How well do first-principles methods describe Lu2WO6 (P2/c)?

Volume
- lab: 11.96 Å³/atom (300 K, diffraction)
- calculated, r2SCANh: 11.87 Å³/atom
- calculated, DFT (r2SCAN): 11.92 Å³/atom
- calculated, r2SCAN+rVV10: 11.8 Å³/atom
- calculated, hybrid DFT (HSE06): 11.98 Å³/atom
- calculated, r2SCAN+U: 11.93 Å³/atom